With optB88-vdW, we obtain for Hf2CN (Pmmn, #59) (-0.8% biaxial strain in the (100) plane) a computed energy gap of 0.0 eV.

Calculations on GdKRb2Cl6 (Fm-3m, #225) with PBE+U yield a largest local magnetic moment (spin contribution) of 6.850 μ_B.

With PBE, we obtain for Rb2WCl6 (Fm-3m) (on the lattice of Rb2WBr6) a bulk modulus B of 4 GPa.

Calculations on an atomically thin sheet of Al4TeSe2S (+1% uniaxial strain in its plane, at right angles to a shortest lattice vector) with PBEsol+D3 yield a computed lowest direct band-gap energy E_dir of 1.439 eV.

With PBE+U, we obtain for BiCo5Gd4Ho8 (Immm, #71) an enthalpy of formation of -0.3 eV atom⁻¹.

Calculations on NbReSi (P-62m) with PBEsol yield a density of 11.59 g/cm³, an avg. NN distance r_NN of 2.525 Å, a unit-cell edge length a of 6.829 Å, a c lattice constant of 3.269 Å and a mean Re-site bond distance (CN = 12) of 2.784 Å. In the lab, it shows a = 6.719, c = 3.485 Å (hexagonal ZrNiAl-type, 300 K, powder XRD).

With r2SCAN, we obtain for GaCrHg4O7 (P63/mmc, #194) a magnetic moment per atom of 0.2 Bohr magnetons per atom.

With PBE+D3(BJ), we obtain for GaBNAs (P-6m2, #187) a softest optical mode frequency at q = 0 (negative if unstable) of -55.68 cm-1.